First-principles data

As measured, undoped AlN (zinc blende, F-43m) has a band gap of 5.34 eV (indirect). At the TASK level, the Zr<sub>Al</sub> defect in cubic aluminum nitride in F-43m, cubic (1 out of 27) shows a calculated widest gap in the density of states around E<sub>F</sub> of 4.339 eV and a calculated gap between the highest occupied and lowest unoccupied levels of 0.000 eV.
According to DFT (PBEsol), BaGeP<sub>2</sub> in I-42d, tetragonal (remark: without LO-TO splitting) has a top zone-centre optical mode of 370 cm⁻¹.
Experimentally, bulk WMoS4 (alloy, P63/mmc) has a smallest direct gap of 1.85 eV (photoluminescence). According to BEEF-vdW, a 2D form of WMoS<sub>4</sub> in Cmm2, orthorhombic (3 ML) has a calculated lowest direct band-gap energy E<sub>dir</sub> of 1.694 eV.
According to DFT (LDA), the Cd<sub>Hg</sub> defect in AgCuHgGeSe<sub>4</sub> in I-4, tetragonal (1 out of 4) has a calculated gap between the highest occupied and lowest unoccupied levels of 0.000 eV.
According to DFT (r2SCAN), the AgAl (1 0 0) surface in P4/nmm, tetragonal (t<sub>film</sub> = 5.7 Å) has an average nearest-neighbor distance of 2.730 Å, a slab thickness d between the centres of the outermost atoms of 4.233 Å and a shortest interatomic distance d<sub>min</sub> of 2.656 Å.
According to DFT (PBEsol), the Cl<sub>Te</sub> defect (site 1 of 2) in BaIn<sub>2</sub>Te<sub>4</sub> in Cccm, orthorhombic (1 out of 16) has a calculated widest gap in the density of states around E<sub>F</sub> of 0.836 eV and a calculated gap between the highest occupied and lowest unoccupied levels of 0.000 eV.
According to hybrid DFT (HSE06), the Hf<sub>4</sub>AlC<sub>2</sub>Te (11-20) surface in P-6m2, hexagonal (t<sub>film</sub> = 5.0 Å) has an electron work function of 3.75 eV.
At the PET-OMat-S (machine-learned potential) level, Pd<sub>8</sub>ZnIn<sub>2</sub> in C2/m, monoclinic shows a cell volume per atom of 16.1 A^3/atom.
According to DFT (r2SCAN), the Ir<sub>Ta</sub> defect in fergusonite gadolinium tantalate in C2/c, monoclinic (1 out of 4) has a substitutional energy of 9.55 eV.
According to MACE-MPA-0 (machine-learned potential), In<sub>3</sub>Ga<sub>2</sub>PSb<sub>4</sub> in R3m, rhombohedral has a lowest optical phonon frequency at Γ (imaginary shown as negative) of 27.88 cm⁻¹.
According to hybrid DFT (HSE06), Cu substituting for Mg (site 3 of 3) in Mg2Pt3Al in Cmmm (1 in 12) has a N(E) within ~0.4 eV of E<sub>F</sub> of 0.169 states/eV per atom.
According to hybrid DFT (HSE06), the Fr<sub>2</sub>NbSeBr<sub>5</sub> (1 0 0) surface in I4mm, tetragonal (t<sub>film</sub> = 3.8 Å) has a calculated lowest direct band-gap energy E<sub>dir</sub> of 2.640 eV.
At the DFT (LDA) level, Cu10In5B5As2S18 in P1 (middle pair) shows a calculated widest gap in the density of states around E<sub>F</sub> of 0.994 eV and a calculated gap between the highest occupied and lowest unoccupied levels of 0.000 eV.
According to HISS, the P<sub>Se</sub> defect (site 3 of 7) in Ga<sub>8</sub>TeSe<sub>7</sub> in P1, triclinic (1 out of 14) (remark: doubtful) has a net spin magnetisation per cell of 0.500 Bohr magnetons and a highest spin moment of any atom of 0.163 Bohr magnetons.
According to HISS+SOC, the (10-10) surface of Ga2AlSb3 in P63mc (3.7 Å film) has an electron affinity of 3.49 eV.
According to r2SCAN+D3(BJ)-ATM, a neutral Zn vacancy (site 2 of 2) in Mg3Zn4O7 in C2/m (28-atom cell) has a net spin magnetisation per cell of 2 Bohr magnetons and a highest spin moment of any atom of 0.297 Bohr magnetons.